DFT results

Calculations on mohite (dicopper tin trisulfide) with PET-OMat-S (machine-learned potential) yield a volume of 20 A^3/atom. Measurements on it find a volume of 20.06 Å³/atom (293 K, diffraction). Calculations on TiGeSi2N4O2 (P1) with SevenNet-l3i5 (machine-learned potential) yield a volume of 14 A^3/atom. Calculations on Mn2FeNi (P4/mmm) with PBEsol yield a volume of 11 A^3/atom. With PET-OMat-S (machine-learned potential), we obtain for Cu3AgCo (Imm2, orthorhombic) a volume of 13 A^3/atom. With PBEsol, we obtain for Ruddlesden-Popper ZrBa2O4 a volume of 17 A^3/atom. In experiments on ZrBa2O4 (I4/mmm), the volume is 17.16 Å³/atom (diffraction). Calculations on BiSbSe2Te (R3m, rhombohedral) with r2SCAN+rVV10 yield a volume of 30 A^3/atom. With PBE+D3(BJ), we obtain for WTaS4 (Cm, monoclinic) a volume of 18 A^3/atom. Calculations on quartz (silica) (P3221, trigonal) with r²SCAN yield a volume of 13 A^3/atom. Experimentally, SiO2 (P3221) has a volume of 12.56 Å³/atom (diffraction).